Simulation summary

germanium disulfide in P4₁2₁2, tetragonal was studied in PBEsol0, where its calculated direct band gap equals 4.111 eV.
Within DFT-HSE06, γ-lithium phosphate (under biaxial strain of +3% in the (010) plane, other dimensions fixed) is found to have a calculated direct band gap of 7.479 eV. Experimentally, unstrained Li3PO4 (Pnma) has an optical gap of 8.37 eV (single crystal, 78 K, optical absorption edge at K = 100 cm-1).